First-principles data

InN by HSEsol => calculated smallest direct gap 0.690 eV; vs experimental value: band gap = 0.7 eV (wurtzite, 298 K, approximate)
AlSb, -1.5% biaxial strain in the (110) plane by HSE06@PBE => calculated smallest direct gap 2.041 eV; vs experimental value: AlSb (F-43m): smallest direct gap = 2.22 eV (single crystal, 300 K, p-type, electroreflectance)
ScLaO3 [R3c] by HSE06 => calculated smallest direct gap 5.960 eV; vs experimental value: ScLaO3 (Pnma): band gap = 6.0 eV (onset of optical conductivity)
Ba2HfPbO6 [P4/mmm], -1.2% uniaxial strain along [001] by HSE06 => calculated smallest direct gap 2.213 eV
beta-BiI [C2/m] by r2SCAN+D3(BJ) => calculated smallest direct gap 0.833 eV; vs experimental value: band gap = 0.09 eV (ARPES)
SnGeSi2O8 [C2], +1.5% biaxial strain in the (001) plane by r2SCAN => calculated smallest direct gap 4.157 eV
t-ZrO₂, at 1.5 GPa by HSE03 => calculated smallest direct gap 5.557 eV; vs experimental value: ZrO2 (tetragonal, P42/nmc): smallest direct gap = 5.87 eV (film, nanostructure, 5 nm layers in Al2O3 nanolaminate, Al2O3 absorption subtracted, optical transmission and reflection)
PbSnSTe [No. 160] by GW (G₀W₀@PBE) => calculated smallest direct gap 0.496 eV
Ga5AlN6 [Cm] by AM05 => calculated smallest direct gap 2.215 eV
ordered Hf₀.₅Zr₀.₅S₂ [No. 119] by PBEsol => calculated smallest direct gap 0.625 eV
K2NiF4-type Sr₂HfO₄ by PBE => calculated smallest direct gap 3.798 eV
hexagonal LaH₃O₃ by HSEsol => calculated smallest direct gap 5.197 eV
YTaO₄ [No. 115] by PBE0@PBE => calculated smallest direct gap 5.348 eV; vs experimental value: YTaO4 (C2/c): band gap = 5.0 eV (transmittance)
Hf₂TiGeO₈ [No. 3], +0.75% uniaxial strain along [001] by PBEsol => calculated smallest direct gap 3.091 eV
SiBr4 [P21/c], -0.75% uniaxial strain along [001] by r2SCAN+D3(BJ) => calculated smallest direct gap 4.752 eV
ordered Hf₀.₂₅Ti₀.₇₅O₂ [No. 12], -0.8% uniaxial strain along [001] by GFN1-xTB (tight binding) => calculated smallest direct gap 1.394 eV
ZrPtS₂Se₂ [No. 156], +1.5% shear strain between [0001] and [1-100] by HSE06 => calculated smallest direct gap 1.186 eV
MoTe4Br [P-1] by PBE0@PBE => calculated smallest direct gap 1.853 eV
HfSi2O6 [C222] by HSE06@PBE => calculated smallest direct gap 7.018 eV
3C-GeC, +3% biaxial strain in the (001) plane, other dimensions held by GW (G₀W₀@PBE) => calculated smallest direct gap 3.618 eV
InS, sheet, +1.5% uniaxial strain along a shortest lattice vector by HSE06@PBE => calculated smallest direct gap 2.748 eV
ordered In₀.₅Al₀.₅N [No. 33] by HSE06@PBE => calculated smallest direct gap 2.729 eV; vs experimental value: In0.5Al0.5N (alloy, wurtzite, P63mc): optical gap = 2.56 eV (film, sputtered on sapphire, degenerate n-type 10^20-10^21 cm-3, Burstein-Moss shifted)
ordered Cd₀.₂₅Zn₀.₇₅S₀.₇₅Se₀.₂₅ [No. 160], -1% uniaxial strain along [0001] by r2SCAN => calculated smallest direct gap 2.030 eV
Cu₃AsS₄ [No. 31], -0.8% biaxial strain in the (001) plane by r2SCAN => calculated smallest direct gap 0.263 eV; vs experimental value: unstrained Cu3AsS4 (Pmn21): smallest direct gap = 1.44 eV (optical and photocurrent spectra)
stishovite (SiO₂) [No. 136] by RPBE => calculated smallest direct gap 4.839 eV; vs experimental value: optical gap = 8.75 eV (single crystal, 290 K, optical absorption threshold)
Ca₂SbF [No. 123] by PBE => calculated smallest direct gap 0.250 eV
2H-Ge by r2SCAN (remark: doubtful: the gap is so narrow that the bands may be crossed or inverted) => calculated smallest direct gap 0.083 eV
ZnV₂O₆ [No. 5] by HSE06+D3(BJ) => calculated smallest direct gap 4.178 eV; vs experimental value: ZnV2O6 (C2/m): smallest direct gap = 2.6 eV (powder, diffuse reflectance)
ordered Hf₀.₅Ti₀.₅O₂ [No. 14], -2% uniaxial strain along [100] by optB88-vdW => calculated smallest direct gap 2.185 eV
H₃TeCCl₃ [No. 14], -2% uniaxial strain along [010] by HSE06@PBE => calculated smallest direct gap 4.137 eV
Ag₃NbO₄ [No. 15] by HSE06 => calculated smallest direct gap 2.689 eV
rock-salt AgBr, at 2 GPa by GW (G₀W₀@PBE) => calculated smallest direct gap 3.819 eV; vs experimental value: AgBr (phase not stated) at ambient pressure: smallest direct gap = 4.44 eV (4.2 K, exciton peak plus binding energy, optical absorption)